Computed values

Rb2Li2ZrTe4 in C2, neutral Li_Zr center, 36-atom cell
functional: DFT-r2SCAN
computed widest gap near the Fermi level: 1.351 eV
computed gap between filled and empty levels: 0.000 eV

Cu2ZnSnS4 in I-4, Au_Sn center, 1 in 4
functional: DFT-HSE06
computed widest gap near the Fermi level: 0.855 eV
computed gap between filled and empty levels: 0.000 eV

Na2H4NiSe2O10 in P-1, Cl_O center (site 4 of 5), 1 in 20
functional: DFT-HSE06
computed widest gap near the Fermi level: 2.202 eV
computed gap between filled and empty levels: 1.859 eV
net spin moment of the cell: 5 μB
largest spin moment on one atom: 1.782 μB

ScVO4 in C2/c, Ge_V center, 1 in 4
functional: DFT-HSE06
remark: doubtful: a hybrid seldom loses a moment, so this one has probably kept a false state from its start
computed widest gap near the Fermi level: 3.623 eV
computed gap between filled and empty levels: 0.000 eV
net spin moment of the cell: 0.000 μB
largest spin moment on one atom: 0.000 μB
expt.: undoped ScVO4 (I41/amd): optical gap 3.49 eV (77 K, lowest band of the luminescence excitation spectrum)

CaN6 in Fddd, Se_N center (2-fold site), 1 in 36
functional: vdW-DF-cx
remark: doubtful
computed widest gap near the Fermi level: 1.512 eV

NaSrVF6 in P312, neutral V interstitial, 27-atom cell
functional: DFT-HSE06
computed widest gap near the Fermi level: 2.678 eV
computed gap between filled and empty levels: 0.000 eV
net spin moment of the cell: 11 μB
largest spin moment on one atom: 2.459 μB

Sc2TiVO6 in R3
functional: DFT-HSE06
remark: not the ground state
computed widest gap near the Fermi level: 3.125 eV
computed gap between filled and empty levels: 1.615 eV
largest spin moment on one atom: 2.494 μB

Ruddlesden-Popper Sr2TiO4 in I4/mmm, Ru_Ti center, 1 in 5
functional: r²SCANh
remark: doubtful
computed widest gap near the Fermi level: 1.556 eV
expt.: undoped Sr2TiO4 (I4/mmm): band gap 3.5 eV (powder, UV-Vis against BaSO4)

Ga2Te5 in I4/m, Ag_Ga center, 1 in 8
functional: DFT-HSE06
computed widest gap near the Fermi level: 1.403 eV
computed gap between filled and empty levels: 0.000 eV
expt.: Ga2Te5 (I4/m): smallest direct gap 1.36 eV (film, optical absorption corrected for scattering)

Mg2SnSiN4 in P222_1, neutral V_Si center, 32-atom cell
functional: DD-r²SCANH
computed widest gap near the Fermi level: 2.049 eV
computed gap between filled and empty levels: 2.049 eV
net spin moment of the cell: 4 μB
largest spin moment on one atom: 0.748 μB

rhombohedral Al4C3 in R-3m
functional: rev-vdW-DF2
computed widest gap near the Fermi level: 1.581 eV
computed gap between filled and empty levels: 1.581 eV
expt.: band gap 2.0 eV (approximate value)

beta-GaS in P63/mmc
functional: DFT-HSE06
computed widest gap near the Fermi level: 2.392 eV
computed gap between filled and empty levels: 2.392 eV
expt.: band gap 2.5 eV

In3Al3P4As2 in P3m1, Si_P center (site 4 of 4), 1 in 12
functional: DD-RSH-CAM
computed widest gap near the Fermi level: 1.334 eV
computed gap between filled and empty levels: 0.000 eV

ScAl2B3N6 in Cm, neutral B_i center, 36-atom cell
functional: DFT-HSE06
computed widest gap near the Fermi level: 1.485 eV
computed gap between filled and empty levels: 0.000 eV

TlCdZrF7 in Cmcm
functional: DFT-HSE06
computed widest gap near the Fermi level: 6.456 eV
computed gap between filled and empty levels: 6.456 eV

Mg2Zn5O7 in Cm, neutral V_O center (site 4 of 7), 28-atom cell
functional: HISS
computed widest gap near the Fermi level: 3.256 eV
computed gap between filled and empty levels: 3.256 eV